First-principles data

PET-OMat-S (machine-learned potential) gives CuO (space group P42/mmc) (+1% uniaxial strain along [100]) a total energy per atom referenced to zero strain of 0.561 meV per atom and a uniaxial tensile stress (negative in compression) of 1.559 GPa.
DFT-PBE gives orthorhombic F3 O1 V1 (space group #30) (ε_biax = +1.5% in the (100) plane, all other strains zero) (remark: doubtful) an electron effective mass m* of 5.44 m_e.
Experimentally, unstrained La1 O3 Sc1 (Pnma) has a band gap of 6.0 eV (onset of optical conductivity). hybrid DFT (HSE06) predicts that trigonal La1 O3 Sc1 (space group #164) (fixed LaYO3 cell) has a calculated lowest direct band-gap energy E_dir of 4.656 eV.
PET-OMat-S (machine-learned potential) gives monoclinic Fe1 Na1 P2 S7 (space group #5) a bulk modulus B0 of 16 GPa.